Simulation summary

compound  symmetry  experiment  functional  remark  result
NiFe2SnS6  P-3m1  -  HSE06 hybrid DFT  -  calculated smallest direct band-gap energy E_g,dir 1.18 eV
monoclinic NiPS  P2_1  -  HSE06 hybrid DFT  -  calculated smallest direct band-gap energy E_g,dir 1.73 eV
SOCl2  C2  -  r2SCAN+D4  -  calculated smallest direct band-gap energy E_g,dir 2.21 eV
monoclinic sodium triborate  P2_1  -  r2SCAN meta-GGA  -  calculated smallest direct band-gap energy E_g,dir 6.73 eV
tetragonal Na3LuSb2  P4_2/nmc  -  HSE06 hybrid DFT  -  calculated smallest direct band-gap energy E_g,dir 2.20 eV
Pr2O3  C2/m  -  HSE06 hybrid DFT  4f levels left out  calculated smallest direct band-gap energy E_g,dir 5.15 eV
monoclinic lithium aluminum sulfate  C2  -  HSE06 hybrid DFT  -  calculated smallest direct band-gap energy E_g,dir 7.75 eV; crystallographic density D_x 2.05 g/cm³; ΔE vs. competing phases 37 meV per atom
monoclinic RbMnO2  P2_1/m  -  r2SCAN+U+rVV10  -  calculated smallest direct band-gap energy E_g,dir 2.40 eV
tetragonal Na2Sr2OTe2  I4/mmm  -  HSE06 hybrid DFT  -  calculated smallest direct band-gap energy E_g,dir 2.91 eV
orthorhombic PdAu2O4  Immm  -  HSE06 hybrid DFT  -  calculated smallest direct band-gap energy E_g,dir 1.41 eV
rutile hafnium oxide  -  HfO2 (monoclinic, P21/c): smallest direct gap = 5.61 eV (powder, 300 K, diffuse reflectance)  DFT (PBE)  -  calculated smallest direct band-gap energy E_g,dir 3.90 eV
tetragonal CsYW2O8  P4/nnc  -  HSE06 hybrid DFT  -  calculated smallest direct band-gap energy E_g,dir 6.01 eV; crystallographic density D_x 6.11 g/cm³; ΔE vs. competing phases 40 meV per atom